DFT results

Calculations on a bromine-on-chlorine substitution (Br_{Cl}) in monoclinic VH₄O₂Cl₂ [C2/m, #12] (substituted fraction x = 1/10) with PBE0 (remark: not the ground state) yield a theoretical largest energy gap near the Fermi level of 4.555 eV, a theoretical HOMO-LUMO gap of 4.555 eV, a total magnetic moment per cell of 15 μB and a largest on-site spin moment of 2.427 μB.
Calculations on rhombohedral Cd₅Zn₂S₆Se [R3m, #160] with HSE06 yield a theoretical largest energy gap near the Fermi level of 2.118 eV and a theoretical HOMO-LUMO gap of 2.118 eV.
With r2SCAN+rVV10, we obtain for a neutral native oxygen interstitial (Oᵢ) in orthorhombic SrPb₃Ti₄O₁₂ [Amm2, #38] (40 atoms/cell) a theoretical largest energy gap near the Fermi level of 2.056 eV and a theoretical HOMO-LUMO gap of 2.056 eV.
Calculations on a bismuth-on-silicon substitution (Bi_{Si}) in tetragonal calcium silicon nitride [I4̄2d, #122] (substituted fraction x = 1/16) with r2SCAN yield a theoretical largest energy gap near the Fermi level of 1.604 eV and a theoretical HOMO-LUMO gap of 0.617 eV. When undoped CaSiN2 (orthorhombic, Pbca) is measured, the optical gap is 4.16 eV (powder, diffuse reflection spectrum).
Calculations on a neutral native oxygen interstitial (Oᵢ) in triclinic K₃BiO₄ [P1̄, #2] (32 atoms/cell) with HSE06 yield a theoretical largest energy gap near the Fermi level of 2.682 eV and a theoretical HOMO-LUMO gap of 2.682 eV.
Calculations on a cobalt-on-copper substitution (Co_{Cu}) in tetragonal Be₂CuGaSe₄ [I4̄2m, #121] (substituted fraction x = 1/4) with MS-PBEl (remark: doubtful) yield a theoretical largest energy gap near the Fermi level of 0.680 eV.
Calculations on a tantalum-on-magnesium substitution (Ta_{Mg}) in tetragonal magnesium acetylide [P4₂/mnm, #136] (substituted fraction x = 1/16) with r2SCAN yield a theoretical largest energy gap near the Fermi level of 1.772 eV and a theoretical HOMO-LUMO gap of 0.494 eV.
With PBEsol, we obtain for a cadmium-on-copper substitution (Cd_{Cu}) in triclinic BaCuBiSe₃ [P1̄, #2] (substituted fraction x = 1/6) a theoretical largest energy gap near the Fermi level of 0.691 eV and a theoretical HOMO-LUMO gap of 0.000 eV.
Calculations on cubic LiLaPtSn [F4̄3m, #216] with BLYP yield a theoretical largest energy gap near the Fermi level of 0.598 eV and a theoretical HOMO-LUMO gap of 0.598 eV.
Calculations on neutral sulfur on the selenium site (S_{Se}) (site 1 of 7) in rhombohedral Zn₈SSe₇ [R3m, #160] (48 atoms/cell) with PBEsol yield a theoretical largest energy gap near the Fermi level of 1.246 eV and a theoretical HOMO-LUMO gap of 1.246 eV.
Calculations on a neutral Ge vacancy in ScGeNbO6 [P42nm] (36-atom cell) with BEEF-vdW yield a theoretical largest energy gap near the Fermi level of 1.956 eV and a theoretical HOMO-LUMO gap of 0.149 eV.
Calculations on a chlorine-on-iodine substitution (Cl_{I}) (2-fold site) in tetragonal Cs₂CaI₄ [I4/mmm, #139] (substituted fraction x = 1/20) with DD-r2SCANH yield a theoretical largest energy gap near the Fermi level of 6.356 eV and a theoretical HOMO-LUMO gap of 6.356 eV.
Calculations on a chlorine-on-germanium substitution (Cl_{Ge}) in pyrite-type GeN₂ (substituted fraction x = 1/8) with PBEsol (remark: doubtful: the moment doesn't fit the electron count, so bands are partly filled on this k-mesh) yield a theoretical largest energy gap near the Fermi level of 0.511 eV and a theoretical HOMO-LUMO gap of 0.000 eV.
Calculations on an antimony-on-tellurium substitution (Sb_{Te}) in rhombohedral CsAcTe₂ [R3̄m, #166] (x_Sb = 25%) with PBEsol (remark: doubtful: the moment doesn't fit the electron count, so bands are partly filled on this k-mesh) yield a theoretical largest energy gap near the Fermi level of 0.745 eV and a theoretical HOMO-LUMO gap of 0.000 eV.
With r2SCANh, we obtain for a neutral vacant oxygen site (Va_{O}) in trigonal LaPbSbO₆ [P312, #149] (27 atoms/cell) a theoretical largest energy gap near the Fermi level of 2.798 eV and a theoretical HOMO-LUMO gap of 2.798 eV.
With GW (G0W0@r2SCAN), we obtain for an iodine-on-chlorine substitution (I_{Cl}) in tetragonal gold(I) chloride [I4₁/amd, #141] (x_I = 6.25%) a theoretical largest energy gap near the Fermi level of 3.574 eV and a theoretical HOMO-LUMO gap of 3.574 eV.
With PBEsol+SOC, we obtain for Gd substituting for Ba in cubic BaSnO3 [Pm-3m] (25% Gd) a theoretical largest energy gap near the Fermi level of 1.363 eV and a theoretical HOMO-LUMO gap of 0.000 eV. When undoped BaSnO3 (perovskite, Pm-3m) is measured, the band gap is 3.0 eV (approximate).
With r2SCAN, we obtain for neutral vanadium on the lithium site (site 5 of 5) in monoclinic lithium hexafluorovanadate(III) [C2/c, #15] (60 atoms/cell) a theoretical largest energy gap near the Fermi level of 1.221 eV and a theoretical HOMO-LUMO gap of 0.000 eV.
With LDA, we obtain for monoclinic LiCaMgSiN₃ [C2/m, #12] a theoretical largest energy gap near the Fermi level of 2.836 eV and a theoretical HOMO-LUMO gap of 2.836 eV. Experimentally, LiCaMgSiN3 (C2/m) has a band gap of 4.6 eV (powder, doped, UV/vis reflectance edge).
With HSE06, we obtain for an iodine-on-chlorine substitution (I_{Cl}) (3-fold site) in monoclinic CsBeCl₃ [C2/m, #12] (substituted fraction x = 1/18) a theoretical largest energy gap near the Fermi level of 5.984 eV and a theoretical HOMO-LUMO gap of 5.984 eV.
With r2SCAN, we obtain for monoclinic Mg₈C₈GeN₁₅ [C2/m, #12] (far configuration) a theoretical largest energy gap near the Fermi level of 1.840 eV and a theoretical HOMO-LUMO gap of 0.486 eV.
With r2SCAN+rVV10, we obtain for ZnSnPAs [I212121] a theoretical largest energy gap near the Fermi level of 0.791 eV and a theoretical HOMO-LUMO gap of 0.791 eV.
With evGW0@r2SCAN, we obtain for a titanium-on-germanium substitution (Ti_{Ge}) in tetragonal germanium disulfide [I4̄2d, #122] (substituted fraction x = 1/10) a theoretical largest energy gap near the Fermi level of 3.789 eV and a theoretical HOMO-LUMO gap of 3.789 eV. In the lab, undoped GeS2 (amorphous) shows an optical gap of 3.07 eV.
With r2SCAN, we obtain for a neutral native indium interstitial (Inᵢ) in tetragonal In₂GaAlAs₄ [I4̄2m, #121] (40 atoms/cell) a theoretical largest energy gap near the Fermi level of 0.893 eV and a theoretical HOMO-LUMO gap of 0.000 eV.